DFT results

| Formula | Space group | System | Method | Remark | Result | experiment |
|---|---|---|---|---|---|---|
| Zr3FeCu | C2/m | - | r2SCAN | - | unit-cell edge length a 8.966 Å; b 5.703 Å; c 8.305 Å; crystal density 7.093 g/cm³; average nearest-neighbor distance ⟨d_NN⟩ 2.544 Å; cell angle beta (conventional cell) 119.9 deg | - |
| GaSrSiH | P3m1 | - | r2SCAN | - | unit-cell edge length a 4.166 Å; c 4.988 Å; crystal density 4.130 g/cm³ | a = 4.188, c = 5.003 Å (diffraction) |
| AuMoV2 | P4/mmm | - | HSE06 | - | DOS near E_F (about ±0.4 eV) 0.815 states/eV per atom | - |
| ThSi2-type YSi2 | I41/amd | La substituting for Y, 1 in 10 | r2SCAN+SOC | - | DOS near E_F (about ±0.4 eV) 0.436 states/eV per atom | - |
| CoTe | P4/nmm | - | HSE06 | - | DOS near E_F (about ±0.2 eV) 0.661 states/eV per atom; mean magnitude of the group velocity on the Fermi surface 4.509 10⁵ m/s | - |
| GdMn2Si2 | I4/mmm | - | r2SCAN | - | formation energy per atom -0.58 eV per atom | - |
| WTl2Cl4Br2 | C2/m | - | r2SCAN+SOC | - | DOS near E_F (about ±0.4 eV) 0.681 states/eV per atom | - |
| Ti2HfO | Cmmm | (100) slab, film 6.9 angstroms in thickness | SCAN+rVV10 | - | work function 4.11 eV | - |
| B2 CoAl | Pm-3m | Ni substituting for Co, 1 in 16 | r2SCAN | - | DOS near E_F (about ±0.4 eV) 0.496 states/eV per atom | - |
| HgMgI2 | R-3m | (11-20) slab, film 6.1 angstroms in thickness | HSE06 | - | theoretical lowest direct band-gap energy E_dir 3.932 eV | - |
| Ca5GaGe2 | I4/mcm | In substituting for Ge, 1 in 8 | HSE12s | - | DOS near E_F (about ±0.4 eV) 0.528 states/eV per atom | - |
| Hg3SeTe2 | Imm2 | - | r2SCAN | - | formation energy per atom -0.21 eV per atom | - |
| PtNiAl3 | P21/m | - | LDA | - | DOS near E_F (about ±0.4 eV) 0.231 states/eV per atom | - |
| RuBa3NaO6 | R-3c | Cs incorporated on the Ba sublattice, on 1 of 12 sublattice sites | HSE06 | not the ground state; doubtful: the k-mesh, or the interpolation on it, may be too coarse | theoretical gap between the highest occupied and lowest unoccupied levels 0.094 eV | - |
| Ga4BiTa7C4 | Cm | two dopants in close proximity | PBEsol | - | DOS near E_F (about ±0.4 eV) 0.354 states/eV per atom | - |
| SnTaTi2 | P4/mmm | (110) slab, film 7.2 angstroms in thickness | r2SCAN | - | average nearest-neighbor distance ⟨d_NN⟩ 2.790 Å; geometric slab thickness excluding atomic radii 5.535 Å; shortest interatomic distance d_min 2.731 Å | - |